First-principles data

Task: estimate the DFT-LDA result for HfZrN₂ (space group P4/mmm, tetragonal) (remark: without LO-TO splitting).
Answer: ω_max(Γ) 539 1/cm

Task: estimate the PET-OMAD-S (machine-learned potential) result for Hf₃ZrO₈ (space group I4̄2m, tetragonal) (+2.4% equibiaxial strain in (100)).
Answer: volume 11.3 Å3/atom

Q: What does TPSS give for KScNb₂O₆ (space group P4/mmm, tetragonal) (under 20 GPa)?
A: The near-Fermi-level density of states (DOS, window half-width ≈ 0.2 eV) is 0.434 states/eV per atom.

Task: estimate the DFT-LDA result for Ga₃AlB₂N₆ (space group Cm, monoclinic).
Answer: ΔH_f -0.79 eV atom⁻¹

Q: What does HSE06@PBE give for GeSiO₄ (space group C2, monoclinic) (uniaxial strain ε = +4.5% along [001])?
A: The calculated E_g is 6.45 eV.

Task: estimate the DFT (PBEsol) result for NbW3Si8 (space group Cmmm) (+2% uniaxial strain along [010]).
Answer: longest center-to-vertex distance in the Si coordination polyhedron 2.693 Å and average transverse strain -0.391 %

Q: What does DFT (PBE) give for ζ′-Ag₂Ga?
A: The calculated E_g is 0.00 eV.

Q: What does DFT (PBE) give for InGaAlP₃ (space group Cm, monoclinic) (under 1 GPa)?
A: The calculated E_g is 1.56 eV.

Task: estimate the HSE06 hybrid DFT result for a 2D sheet of BiSbI₆.
Answer: calculated E_g^dir 3.099 eV

Task: estimate the PBE+D3(BJ) result for FeZnAsCl (space group Cm).
Answer: largest on-site spin moment 3.144 μB

Task: estimate the MACE-MPA-0 (machine-learned potential) result for Sn6S5Se (space group P-3m1).
Answer: second-order elastic constant C44 33.25 GPa, ν_VRH 0.336, aggregate compressional wave velocity V_P 4.010 km/s, S-wave velocity of the polycrystalline material 1.994 km/s and elastic Debye temperature θ_D 226.1 K

Task: estimate the WC result for RuTiSn (space group P6₃/mmc, hexagonal).
Answer: near-Fermi-level density of states (DOS, window half-width ≈ 0.2 eV) 0.673 states/eV per atom

Q: What does DFT (PBE) give for RbLaHfZrO₆ (space group Cm, monoclinic) ([010], [001] shear strain component = +1.5%)?
A: The hole conductivity effective mass (directional harmonic mean) is 1.422 mₑ, the E_strain is 0.756 meV/atom and the shear stress component is 1.121 GPa.

Task: estimate the DFT (PBE) result for L12 Pt₃In (space group Pm3̄m, cubic) (+1.6% equibiaxial strain in (111)).
Answer: total density of states (TDOS) at E_F 0.863 states/eV per atom, Fermi-surface average of v_F 3.692 10⁵ m/s, E_strain 8.054 meV/atom and average in-plane stress (tensile positive) 4.597 GPa

Task: estimate the DFT (PBEsol) result for Mn2PCl (space group P3m1) (remark: not the ground state).
Answer: net spin moment 1.51 μ_B/atom

Q: What does DFT (PBEsol) give for PbGe₅C₂ (space group P3m1, trigonal) (under 8 GPa)?
A: The volume is 16.3 Å3/atom.

Q: What does PW91 give for TaVO₅ (space group I4mm, tetragonal) (under 2 GPa)?
A: The calculated E_g^dir is 0.220 eV.

Q: What does DFT (PBE) give for a sheet of ReSeTe (on the lattice of WSeTe)?
A: The near-Fermi-level density of states (DOS, window half-width ≈ 0.2 eV) is 1.311 states/eV per atom.

Task: estimate the PET-OMat-S+D3(BJ) (machine-learned potential) result for NbAs₂ (niobium diarsenide) (space group C2/m, monoclinic) (uniaxial strain ε = +1% along [100]).
Answer: volume 17.9 Å3/atom
In the lab, unstrained NbAs2 (C2/m) shows a volume of 18.01 Å³/atom (295 K, diffraction).

Task: estimate the MACE-MPA-0+D3(BJ) (machine-learned potential) result for WMo₃S₈ (space group Pmm2, orthorhombic) (-1.5% equibiaxial strain in (010)).
Answer: volume 17.5 Å3/atom

Task: estimate the DFT (PBE) result for ZnSnO₃ (zinc metastannate) (space group R32, rhombohedral) ((0001) biaxial strain, ε_∥ = -3.6%, ε_⊥ = 0).
Answer: hole conductivity effective mass (directional harmonic mean) 1.532 mₑ, E_strain 41.97 meV/atom and average in-plane stress (tensile positive) -16.57 GPa

Task: estimate the DFT (PBEsol) result for CaPbZr₂O₆ (space group P4/mmm, tetragonal) (remark: doubtful: it includes the strain energy of another functional's geometry).
Answer: ΔH_f -2.83 eV atom⁻¹

Q: What does PET-MAD-S 1.6 (machine-learned potential) give for Cd₃BiAs (space group Cmme, orthorhombic) (remark: doubtful: it relaxed to a cell whose proportions differ from the given one's by over 8%; without LO-TO splitting)?
A: The ω_max(Γ) is 183 1/cm.

Q: What does PBE+D3(BJ) give for TlGaSeTe (space group P3m1, trigonal) (-3.6% equibiaxial strain in (0001))?
A: The volume is 28.6 Å3/atom.

Task: estimate the PBE+SOC result for a 2D sheet of InGaTe₂ (remark: doubtful).
Answer: conduction band minimum below the vacuum level 3.81 eV

Q: What does DFT (PBE) give for TaV₅C₄Si₂ (space group P3̄m1, trigonal) (remark: doubtful: it includes the strain energy of another functional's geometry)?
A: The ΔH_f is -0.55 eV atom⁻¹.

Q: What does DFT (PBEsol) give for Sc₃TiN₄ (space group Pm3̄m, cubic)?
A: The VRH shear modulus G is 184.2 GPa, the Young's modulus (Voigt–Reuss–Hill average) is 437.8 GPa, the second-order elastic constant C11 is 487.8 GPa, the second-order elastic constant C12 is 107.2 GPa and the second-order elastic constant C44 is 180.3 GPa.

Q: What does PBE+D3(BJ) give for Hf₂S₂SeTe (space group P3m1, trigonal)?
A: The near-Fermi-level density of states (DOS, window half-width ≈ 0.2 eV) is 0.233 states/eV per atom, the directionally averaged bare plasma frequency is 2.260 eV, the in-plane Drude plasma frequency is 2.733 eV, the unscreened plasma frequency along c is 0.618 eV, the ρ × λ (directional average) is 44.16 10⁻¹⁶ Ω m² and the basal-plane ρλ is 30.74 10⁻¹⁶ Ω m².

Q: What does GFN1-xTB (tight binding) give for BN (boron nitride) (space group F4̄3m, cubic)?
A: The VRH shear modulus G is 359.4 GPa, the Young's modulus (Voigt–Reuss–Hill average) is 824.7 GPa and the energy difference ΔE with respect to the P6̄m2 phase is -116.3 meV/atom.
Experiment gives BN (F-43m) a shear modulus of 409 GPa (cubic, isotropic average) and a Young's modulus of 850 GPa (cubic, ceramic, 298 K).

Q: What does r2SCAN meta-GGA give for Ta₂W₃N₅ (space group Cm, monoclinic) (+3% equibiaxial strain in (010)) (remark: doubtful)?
A: The E_strain is 44.52 meV/atom.

Q: What does DFT (PBE) give for In (indium) (space group I4̄3m, cubic) (remark: doubtful)?
A: The near-Fermi-level density of states (DOS, window half-width ≈ 0.4 eV) is 0.462 states/eV per atom.

Task: estimate the PET-MAD-S 1.6 (machine-learned potential) result for rutile tin dioxide (space group P4₂/mnm, tetragonal).
Answer: volume 12.1 Å3/atom
In the lab, it shows a volume of 11.92 Å³/atom (diffraction).